According to OFR2, Cu2SiSe3 in Imm2, No. 44 (keeping the Cu2SiS3 lattice) has a DOS near EF (about ±0.2 eV) of 0.047 states/eV per atom.
At the r2SCAN level, Zr3Ti3Sn2Si in P-62m, No. 189 shows a DOS near EF (about ±0.2 eV) of 0.515 states/eV per atom.
According to mBEEF, hcp cobalt (uniaxially strained by +2% along [1-100]) has a DOS near EF (about ±0.2 eV) of 0.802 states/eV per atom, a spin polarization near the Fermi level of -68.84 %, a highest spin moment of any atom of 1.773 μ_B, a strain energy of 1.782 meV per atom and a uniaxial stress (tension positive) of 3.993 GPa. In experiments on unstrained Co (P63/mmc), the ordered moment is 1.71 μB (powder, for Co).
At the SCAN+rVV10 level, Sb3Se2 in I4/mmm, No. 139 shows a DOS near EF (about ±0.2 eV) of 0.498 states/eV per atom.
At the HSE06 level, Cd3SeC3 in P-6m2 shows a DOS near EF (about ±0.2 eV) of 0.211 states/eV per atom.
According to r2SCAN, CuInSe2 in R3m (on the lattice of CuInS2) has a DOS near EF (about ±0.2 eV) of 0.036 states/eV per atom.
At the PBEsol+SOC level, YCr2GeSi in I4mm, No. 107 (remark: not the ground state) shows a DOS near EF (about ±0.2 eV) of 0.896 states/eV per atom, a highest spin moment of any atom of 0.587 μ_B and a magnitude of the largest atomic orbital magnetic moment of 0.004 μ_B.
At the PBEsol+SOC level, LaScZn2 in Fm-3m (remark: doubtful: the average over energy may be far from the value at the Fermi level itself, and can even change the other way) shows a DOS near EF (about ±0.2 eV) of 1.198 states/eV per atom.
At the LDA (VWN) level, ordered In0.5Ga0.5Pd in Cmcm, No. 63 shows a DOS near EF (about ±0.2 eV) of 0.361 states/eV per atom.
At the optB86b-vdW level, ZrPd2In in P63/mmc, No. 194 shows a DOS near EF (about ±0.2 eV) of 0.654 states/eV per atom.
At the HISS+SOC level, Ca2IrB in R3m shows a DOS near EF (about ±0.2 eV) of 0.474 states/eV per atom.
At the PBEsol level, Al5N4Sb in I-4m2, No. 119 shows a DOS near EF (about ±0.2 eV) of 0.244 states/eV per atom.
According to PBEsol, zinc-blende cobalt mononitride (-4.5% strain along the [110] axis, no transverse cell relaxation) has a DOS near EF (about ±0.2 eV) of 0.668 states/eV per atom, a mean magnitude of the group velocity on the Fermi surface of 5.153 10⁵ m/s, a strain energy of 22.23 meV per atom and a uniaxial stress (tension positive) of -17.71 GPa.
At the r2SCAN level, ZrCoSi2 in R-3m, No. 166 shows a DOS near EF (about ±0.2 eV) of 0.530 states/eV per atom, a mean magnitude of the group velocity on the Fermi surface of 4.412 10⁵ m/s, a Drude ħω_p (rms average over x, y and z) of 4.579 eV, an intraband plasma frequency ωp (E ∥ ab) of 4.993 eV, a Drude plasma energy ħω_p along the c axis of 3.612 eV and a mean ρ0 × λ over crystal directions of 11.25 10⁻¹⁶ Ω m².
According to SCAN+rVV10, BaPt4Al in F-43m has a DOS near EF (about ±0.2 eV) of 0.282 states/eV per atom.
According to HISS, Sc3Ir2Zn in P4/mmm, No. 123 (remark: doubtful) has a DOS near EF (about ±0.2 eV) of 0.147 states/eV per atom.
According to r2SCAN, HfZrMo2Si2 in Cm, No. 8 has a DOS near EF (about ±0.2 eV) of 0.538 states/eV per atom, a Drude ħω_p (rms average over x, y and z) of 2.294 eV and a mean ρ0 × λ over crystal directions of 29.88 10⁻¹⁶ Ω m².
According to LDA, TiIr6Rh in Fm-3m, No. 225 (remark: doubtful) has a DOS near EF (about ±0.2 eV) of 0.732 states/eV per atom.
At the r2SCAN level, TiV2 in I4/mmm, No. 139 shows a DOS near EF (about ±0.2 eV) of 1.415 states/eV per atom, a mean magnitude of the group velocity on the Fermi surface of 2.876 10⁵ m/s, a Drude ħω_p (rms average over x, y and z) of 5.082 eV, an intraband plasma frequency ωp (E ∥ ab) of 5.469 eV, a Drude plasma energy ħω_p along the c axis of 4.202 eV and a mean ρ0 × λ over crystal directions of 6.410 10⁻¹⁶ Ω m².
According to LDA, TiNb2Sb in P42/mmc, No. 131 has a DOS near EF (about ±0.2 eV) of 1.312 states/eV per atom.
According to BLYP, BaZn2AgGe in I4mm, No. 107 has a DOS near EF (about ±0.2 eV) of 0.399 states/eV per atom.
At the r2SCAN+D3(BJ)+SOC level, BaRh2Sb2 in I4/mmm, No. 139 shows a DOS near EF (about ±0.2 eV) of 0.760 states/eV per atom.
According to r2SCAN, YZn6Sb in P4/mmm, No. 123 has a DOS near EF (about ±0.2 eV) of 0.435 states/eV per atom.
According to r2SCAN+SOC, ScGeS in P4/nmm, No. 129 has a DOS near EF (about ±0.2 eV) of 0.300 states/eV per atom.
At the SCAN level, Au4CuSi in Cmmm (on the lattice of Au4CuGa) shows a DOS near EF (about ±0.2 eV) of 0.306 states/eV per atom.
According to N12, Ge3S4Te2 in P-3m1, No. 164 has a DOS near EF (about ±0.2 eV) of 0.457 states/eV per atom.
At the SCAN level, SrCdZnSi2 in I-4m2, No. 119 shows a DOS near EF (about ±0.2 eV) of 0.161 states/eV per atom.
According to LDA, Ag2Au in I4/mmm, No. 139 (keeping the Pd2Au lattice) has a DOS near EF (about ±0.2 eV) of 0.251 states/eV per atom and a mean magnitude of the group velocity on the Fermi surface of 12.60 10⁵ m/s.
According to LDA, HfPt in P4/nmm, No. 129 has a DOS near EF (about ±0.2 eV) of 0.786 states/eV per atom and a mean magnitude of the group velocity on the Fermi surface of 3.895 10⁵ m/s.
At the rSCAN level, VPd2Au in P4/mmm, No. 123 (+1.5% strain along the [100] axis, no transverse cell relaxation) shows a DOS near EF (about ±0.2 eV) of 0.851 states/eV per atom and a mean magnitude of the group velocity on the Fermi surface of 4.198 10⁵ m/s.
According to r2SCAN, GaAl3N3As in P3m1, No. 156 ((0001) in-plane biaxial strain of -2.4%) has a DOS near EF (about ±0.2 eV) of 0.164 states/eV per atom.
According to WC, Mg2Hf2Pd in I4/mmm, No. 139 has a DOS near EF (about ±0.2 eV) of 0.985 states/eV per atom.